Calculated properties

SnCSi2O8 (C2); PBE; smallest first-neighbour distance of tin: 1.961 angstrom; longest center-to-vertex distance in the Sn coordination polyhedron: 1.994 angstrom
InTaCl$_{8}$ (P2, no. 3), (010) plane strained biaxially by +0.75%; PBE+D3(BJ); atomic volume: 28.1 Å³/atom
InLi3O2 (R-3m), at 7.5 GPa; PET-OMat-S (machine-learned potential) (remark: without LO-TO splitting); highest Γ-point phonon frequency: 887 1/cm
Ga$_{2}$SSe$_{2}$ (P3m1, no. 156), under 3 GPa pressure; PBE+D3(BJ); atomic volume: 19.6 Å³/atom
HfMoO$_{5}$ (C2, no. 5); PBEsol; calculated E$_{g}$ (direct): 1.950 eV
BPO$_{4}$ (C2, no. 5); PBEsol; theoretical density: 2.808 g/cm³; average nearest-neighbor distance ⟨d$_{NN}$⟩: 1.441 angstrom; lattice constant a: 7.468 angstrom; unit cell dimension b: 4.894 angstrom; lattice constant c: 10.27 angstrom; conventional unit cell angle β: 91.45 °; vs experiment: BPO4 (I-4): density = 2.81 g/cm³
CrTiCN (Cm), +0.75% biaxial strain in the (001) plane; PBEsol; net magnetic moment μ: 0.00 μ_B/atom
WMoS2Se2 (P-6m2), -2.4% biaxial strain in the (0001) plane; HSE06@PBE; calculated band gap: 1.46 eV; vs experiment: WMoS2Se2 (alloy, P63/mmc): optical gap = 1.74 eV (nanostructure, UV-Vis absorbance)